In the lab, Cs2 F6 K1 Ti1 (Fm-3m) shows a volume of 18.93 Å³/atom (diffraction). Calculations on Cs2 F6 K1 Ti1 [Fm-3m, no. 225] with DFT-PBEsol yield a V/N of 18.5 Å3/atom.